{"compound": "PdTeSe", "space_group": "P3m1, trigonal", "system": "(11-20) face, film 9.7 angstroms in thickness", "method": "GGA-PBE", "remark": "doubtful: it includes the strain energy of another functional's geometry", "surface formation energy [J/m²]": 0.60}
{"compound": "InAg3O2", "space_group": "R-3m", "method": "GGA-PBE", "incompressibility [GPa]": 42}
{"compound": "CuBiOTe", "space_group": "P4/nmm, tetragonal", "system": "Pt-for-Cu substitution (Pt_Cu), 1/8 substitution", "method": "GGA-PBEsol", "a [angstrom]": 3.977, "lattice parameter c [angstrom]": 9.687, "average distance from the dopant site to its 8 nearest neighbors [angstrom]": 2.731, "volumetric strain based on volume per atom [%]": 0.566}
{"compound": "Hf2SnGeO8", "space_group": "Immm, orthorhombic", "method": "MACE-MPA-0 (machine-learned potential)", "G_Hill [GPa]": 93.56, "E_VRH [GPa]": 240.1, "frequency of the highest optical mode at Γ in the computed cell [cm^-1]": 751.1, "E_mix (ref. HfGeO4 and HfSnO4, both Cmmm) [meV/atom]": 7.021, "Poisson's ratio (Voigt–Reuss–Hill average)": 0.283, "longitudinal acoustic velocity (polycrystalline average) [km/s]": 6.283}
{"compound": "ordered CdSe0.25S0.75", "space_group": "P-43m, cubic", "method": "r²SCAN", "mean atomic volume [Å^3/atom]": 26.3}
{"compound": "MgAl2O4", "space_group": "R3m", "system": "Sn substituting for Al (4-fold site), 1 in 8", "method": "GGA-PBEsol", "a [angstrom]": 5.770, "lattice parameter c [angstrom]": 14.46, "average distance from the dopant site to its 4 nearest neighbors [angstrom]": 2.090, "volumetric strain based on volume per atom [%]": 5.051}
{"compound": "Ti2CN", "space_group": "P4/mmm, tetragonal", "system": "(110) face, film 8.6 angstroms in thickness", "method": "GGA-PBEsol", "average DOS within approximately ±0.2 eV of the Fermi level [states/eV per atom]": 0.270}
{"compound": "In6AlGaSe8", "space_group": "P-42m, tetragonal", "method": "PW91", "ΔHf [eV atom⁻¹]": -0.58}
{"compound": "zinc-blende SiGe", "space_group": "F-43m", "system": "(110) surface, 5.9 Å film, hydrogen-capped", "method": "GGA-PBEsol", "theoretical smallest valence-to-conduction band gap at the same k-point [eV]": 1.440}
{"compound": "ordered W0.5Mo0.5Se2", "space_group": "Pmmn, orthorhombic", "system": "atomically thin sheet, 1-layer slab", "expt.": "bulk W0.5Mo0.5Se2 (alloy, P63/mmc): smallest direct gap = 1.56 eV (optical absorption at room temperature)", "method": "PBE+D3(BJ)", "theoretical smallest valence-to-conduction band gap at the same k-point [eV]": 1.525}
{"compound": "KHgAs", "space_group": "P63/mmc, hexagonal", "system": "neutral As vacancy defect (Vac_As), 24-atom simulation cell, with respect to the elemental phases", "method": "PBE+D3", "remark": "doubtful: it includes the strain energy of another functional's geometry", "formation energy [eV]": 1.41}
{"compound": "BaPb3", "space_group": "R-3m", "system": "(0001) surface, 22.9 Å film", "method": "PET-OMAD-S (machine-learned potential)", "surface formation energy [J/m²]": 0.31}
{"compound": "Mg2CdZnO4", "space_group": "P3m1, trigonal", "system": "(11-20) face, film 8.3 angstroms in thickness", "method": "HSE", "conduction band minimum below the vacuum level [eV]": 3.56}
{"compound": "WTi3C4", "space_group": "R-3m, rhombohedral", "system": "(11-20) face, film 7.7 angstroms in thickness", "method": "r2SCAN+SOC", "remark": "doubtful: it includes the strain energy of another functional's geometry", "surface formation energy [J/m²]": 3.50}
{"compound": "Co2Pt3Ni", "space_group": "C2/m, monoclinic", "method": "SevenNet-0 (machine-learned potential)", "ΔHf [eV atom⁻¹]": -0.03}
{"compound": "rock-salt MgS", "system": "(001) face, film 5.2 angstroms in thickness", "method": "RPBE+D3", "conduction band minimum below the vacuum level [eV]": 2.28}